Calculated properties

Crystal & Space group & Case & Method & Remark & Cell volume per atom [Å³ per atom] & experiment \\
\hline
Sn3Si5 & P-43m & - & DFT-LDA & - & 24.7 & - \\
orthorhombic ordered InSe$_{0.5}$S$_{0.5}$ & Pmn2$_1$ & 2 GPa & PET-OMat-S (machine-learned potential) & - & 24.7 & - \\
monoclinic ordered Ta$_{0.4}$Nb$_{0.6}$As & C2/m & 12 GPa & r2SCAN meta-GGA & doubtful: the cells may differ in a second way, such as a distortion that only some of them made, so their differences needn't come from the stated change & 16.6 & - \\
trigonal tantalum tungsten chromium carbide (TaWCrC) & P-3m1 & - & DFT-LDA & - & 12.6 & - \\
hexagonal CaMg$_4$Y intermetallic & P-6m2 & +0.8% equibiaxial strain in (0001) & DFT (PBEsol) & - & 26.6 & - \\
orthorhombic yttrium gallium nitride (Y$_2$Ga$_3$N$_5$) & Immm & - & DFT (PBEsol) & - & 11.6 & - \\
tetragonal titanium gold copper silicide (Ti$_2$AuCuSi$_4$) & P-4m2 & 5 GPa & r2SCAN meta-GGA & - & 14.0 & - \\
rhombohedral Sn$_3$Si$_4$Ge$_7$ & R3m & - & DFT (PBE) & - & 25.2 & - \\
tetragonal potassium indium hafnium oxide (KInHf$_2$O$_6$) & P4/mmm & 5 GPa & PET-MAD-S 1.6 (machine-learned potential) & - & 13.2 & - \\
monoclinic Au$_3$CuSn$_4$ intermetallic & C2/m & +1% equibiaxial strain in (001) & optB88-vdW & - & 23.1 & - \\
rhombohedral Y$_4$Te$_2$Se & R-3m & - & DFT (PBE) & - & 29.1 & - \\
Sc3InAlN5 & R3m & +1.2% biaxial strain in the (0001) plane & DFT-LDA & - & 10.8 & - \\
RbYCr2O6 & P4/mmm & - & DFT (PBE) & - & 11.3 & - \\
tetragonal magnesium tin oxide (MgSn$_3$O$_4$) & P4mm & - & rev-vdW-DF2 & - & 17.9 & - \\
cubic diamond (carbon) & - & - & RPBE & - & 5.8 & volume 5.67 Å³/atom (283 K, diffraction) \\
Al7As6Sb & I-4m2 & - & DFT-LDA & - & 23.1 & - \\
rhombohedral ordered Cd$_{0.5}$Hg$_{0.5}$S$_{0.5}$Se$_{0.5}$ & R3m & - & LAK & - & 29.0 & - \\
hexagonal CaHCl (calcium hydride chloride) & P6$_3$/mmc & - & PET-OMAD-S (machine-learned potential) & - & 16.4 & CaHCl (P4/nmm): volume 16.96 Å³/atom (diffraction) \\
tetragonal AsBrNa$_{4}$ & I4/mmm & -2% biaxial strain in the (001) plane & DFT-LDA & - & 25.6 & - \\
trigonal Al$_3$NPAs & P3m1 & -1.6% equibiaxial strain in (0001) & CHGNet 0.3.0+D3(BJ) (machine-learned potential) & doubtful: it relaxed to a cell whose proportions differ from the given one's by over 8% & 16.6 & - \\
tetragonal ordered W$_{0.5}$Mo$_{0.5}$ & I4$_1$/amd & - & EAM (force field) & - & 15.8 & - \\
monoclinic ordered Mg$_{0.5}$Zn$_{0.5}$Cl$_2$ & P2/m & - & PBE+D3(BJ) & - & 21.6 & - \\
tetragonal molybdenum dioxide & - & - & r2SCAN meta-GGA & doubtful: the cells may be in different spin or electronic states, so their differences needn't come from the stated change & 11.4 & volume 11.02 Å³/atom (diffraction) \\
SrMnSnO4 & P212121 & - & PBE+U & - & 16.5 & - \\